Li$_{4}$CrMn$_{3}$O$_{8}$ [P$\bar{1}$, no. 2]
functional: r2SCAN
maximum local spin moment: 3.700 Bohr magnetons

BiCoO$_{2}$S [Pmm2, no. 25], at a pressure of 4.5 GPa
functional: SCAN
maximum local spin moment: 1.810 Bohr magnetons

Mn2AsCl [P4mm], +2.4% biaxial strain in the (001) plane
functional: rev-vdW-DF2
maximum local spin moment: 3.577 Bohr magnetons
strain energy per atom: 2.083 meV/atom
⟨σ$_{∥}$⟩ (tension positive): 0.881 GPa

Li2MnFeO4 [P2], +1.5% uniaxial strain along [010], other dimensions held
functional: optB88-vdW
maximum local spin moment: 3.532 Bohr magnetons

Hf$_{2}$VTiO$_{8}$ [P$\bar{4}$m2, no. 115]
functional: PBE
maximum local spin moment: 1.058 Bohr magnetons

CaPbCrNbO6 [F-43m]
functional: r2SCAN
maximum local spin moment: 2.717 Bohr magnetons

MnHgVO$_{4}$ [Cmcm, no. 63]
functional: r2SCAN
maximum local spin moment: 4.510 Bohr magnetons

ScMn2SbO6 [R3]
functional: LDA
remark: not the ground state
maximum local spin moment: 4.754 Bohr magnetons
expt.: ordered moment 4.62 μB (for Mn, 4 K, neutron powder diffraction)